hybrid DFT (HSE06) predicts that Cs3NbPo4 [I-43m] has a computed min. direct gap of 1.68 eV, a computed E$_{g}$^SOC of 1.18 eV and a computed minimum direct band gap with spin-orbit coupling of 1.18 eV.
hybrid DFT (HSE06) gives monoclinic Ba$_{4}$AsS$_{2}$Br [P2/m] a computed min. direct gap of 0.97 eV and a computed E$_{g}$^SOC of 0.94 eV.
hybrid DFT (HSE06) gives orthorhombic Sr$_{2}$RhO$_{5}$ [Pnma] a computed min. direct gap of 1.59 eV.
hybrid DFT (HSE06) gives orthorhombic NaTlSe [Pnma] a computed min. direct gap of 1.74 eV, a computed E$_{g}$^SOC of 1.35 eV and a computed minimum direct band gap with spin-orbit coupling of 1.61 eV.
hybrid DFT (HSE06) predicts that rhombohedral CsCdCo$_{2}$Br$_{8}$ [R$\bar{3}$] has a computed min. direct gap of 0.23 eV.
As measured, LaVO4 (P21/c) has an optical gap of 3.4 eV (roughly, from a Tauc plot that assumes an indirect gap, at room temperature, by diffuse reflectance, on a polycrystal). GW (G0W0 from r2SCAN) gives tetragonal LaVO4 [I41/amd] a computed min. direct gap of 5.26 eV, a Z factor at the valence band edge of 0.75, a Z(CBM) of 0.76, a computed E$_{g}$^SOC of 5.21 eV and a computed minimum direct band gap with spin-orbit coupling of 5.26 eV.
hybrid DFT (HSE06) predicts that triclinic Li$_{8}$Mn$_{2}$Pa$_{2}$O$_{11}$ [P1] has a computed min. direct gap of 2.95 eV and a computed E$_{g}$^SOC of 2.71 eV.
hybrid DFT (HSE06) predicts that orthorhombic Ca$_{2}$PdO$_{3}$ [Immm] has a computed min. direct gap of 2.36 eV and a computed E$_{g}$^SOC of 2.00 eV.
hybrid DFT (HSE06) predicts that monoclinic BaAg$_{2}$F$_{6}$ [C2/c] has a computed min. direct gap of 3.11 eV.
hybrid DFT (HSE06) predicts that monoclinic LiTlHgS$_{2}$ [C2/m] has a computed min. direct gap of 2.15 eV, a computed E$_{g}$^SOC of 1.63 eV and a computed minimum direct band gap with spin-orbit coupling of 2.07 eV.
hybrid DFT (HSE06) predicts that AlH4 [P-31m] has a computed min. direct gap of 5.30 eV and a computed E$_{g}$^SOC of 5.18 eV.
hybrid DFT (HSE06) gives monoclinic Mg$_{2}$ZnS$_{3}$ [Cc] a computed min. direct gap of 4.10 eV and a computed E$_{g}$^SOC of 4.08 eV.
hybrid DFT (HSE06) predicts that CsNa(BH4)2 [R-3m] has a computed min. direct gap of 7.01 eV and a computed E$_{g}$^SOC of 6.77 eV.
hybrid DFT (HSE06) gives rhombohedral TlAcBi$_{2}$O$_{6}$ [R3] a computed min. direct gap of 3.31 eV, a computed E$_{g}$^SOC of 3.00 eV and a computed minimum direct band gap with spin-orbit coupling of 3.03 eV.
hybrid DFT (HSE06) gives orthorhombic EuThF$_{6}$ [Cmme] a computed min. direct gap of 3.41 eV and a computed E$_{g}$^SOC of 3.09 eV.
hybrid DFT (HSE06) predicts that trigonal RbErCdBr$_{6}$ [P$\bar{3}$1c] (remark: 4f levels left out) has a computed min. direct gap of 4.69 eV.
hybrid DFT (HSE06) predicts that triclinic Mg$_{2}$ScCl$_{6}$ [P$\bar{1}$] has a computed min. direct gap of 1.65 eV.
hybrid DFT (HSE06) predicts that rhombohedral TlSn$_{2}$(PO$_{4}$)$_{3}$ [R$\bar{3}$c] has a computed min. direct gap of 5.05 eV, a computed E$_{g}$^SOC of 5.03 eV and a computed minimum direct band gap with spin-orbit coupling of 5.05 eV.
hybrid DFT (HSE06) predicts that orthorhombic KPbPS$_{4}$ [Pnma] has a computed min. direct gap of 3.29 eV, a computed E$_{g}$^SOC of 3.02 eV and a computed minimum direct band gap with spin-orbit coupling of 3.08 eV.
Measurements on InPS4 (I-4) find a band gap of 3.44 eV. hybrid DFT (HSE06) gives triclinic InPS$_{4}$ [P$\bar{1}$] a computed min. direct gap of 3.01 eV and a computed E$_{g}$^SOC of 2.84 eV.
r2SCAN+U predicts that triclinic Ni$_{2}$FeGeO$_{6}$ [P1] has a computed min. direct gap of 0.70 eV.
hybrid DFT (HSE06) gives monoclinic KLiFeCl$_{5}$ [C2/c] a computed min. direct gap of 2.92 eV.
hybrid DFT (HSE06) gives C10H8N2O6V2Zn [P-1] a computed min. direct gap of 3.47 eV and a computed E$_{g}$^SOC of 3.47 eV.
r2SCAN+U gives CrIrF6 [R-3] a computed min. direct gap of 2.02 eV and a computed E$_{g}$^SOC of 1.70 eV.